First-principles data

We ran r²SCAN on the (11-20) surface of TlCdCrCl6 (P312) (13.0 Å film) and found that its net magnetic moment μ is 0.33 μ_B/atom.
When W₂Ru₂Cu₃Ni (Fmmm, orthorhombic) is calculated with GGA-PBEsol, the atomic volume is 12.8 Å^3/atom.
We ran GGA-PBEsol on MnMoPtNi (Pmmm, orthorhombic) (remark: doubtful) and found that its unit-cell parameter a is 3.556 Å, its lattice parameter b is 3.723 Å, its length of lattice vector c is 3.898 Å, its volumetric mass density is 13.02 g/cm3, its mean nearest-neighbour distance is 2.574 Å and its mean bond length at the Mo site for 12-fold coordination is 2.636 Å.
We ran GGA-PBEsol on the neutral La vacancy (14-fold site) in Mg₃La₄Ag (P4/mmm, tetragonal) (pure-element reservoirs, 32-atom supercell) and found that its defect formation enthalpy ΔH_f is 1.38 eV.
When Mn incorporated on the Pt sublattice in PtAuCuIn (I4̄m2, tetragonal) (sublattice concentration 1/8) is calculated with LDA, the average DOS within approximately ±0.4 eV of the Fermi level is 0.348 states/eV per atom, the spin polarization near E_F is -8.75 %, the total spin magnetic moment of the cell is 3.192 Bohr magnetons and the largest on-site spin moment is 3.430 Bohr magnetons.
When a sheet of In4Se3S is calculated with PET-OMAD-S (machine-learned potential), the formation energy is -0.48 eV per atom.
When a neutral Ca self-interstitial in Ca₃Ag₂Al₉ (C2/m, monoclinic) (pure-element reservoirs, 28-atom supercell) is calculated with r²SCAN, the defect formation enthalpy ΔH_f is 1.80 eV.
We ran HSE03 on the (100) face of BaSr₈Ca₄ (I4/m, tetragonal) (7.4 Å thick film) and found that its theoretical bandgap energy is 0.00 eV.
We ran rev-vdW-DF2 on NiB (Pnma, orthorhombic) (remark: doubtful: it includes the strain energy of another functional's geometry) and found that its formation energy is -0.24 eV per atom. Experimentally, NiB (Cmcm) has a formation enthalpy of -46 kJ/mol (quoted from thermochemical reference data).
When CdZn₄Se₂Te₃ (R3m, rhombohedral) is calculated with GGA-PBEsol, the G_Hill is 22.03 GPa, the E_VRH is 57.86 GPa, the elastic constant C11 is 83.92 GPa, the elastic constant C12 is 34.91 GPa and the elastic constant C13 is 32.42 GPa.
When a sheet of Sb6S4Te5 (C2/m) (2 layers) is calculated with MS-B86bl, the E_vac − E_VBM is 5.13 eV.
We ran HISS on the (001) face of SnGe₂ (I4₁/amd, tetragonal) (film thickness: 9.0 Å, termination: H) (remark: doubtful: this k-mesh is coarse for a metal) and found that its electron affinity is 3.75 eV.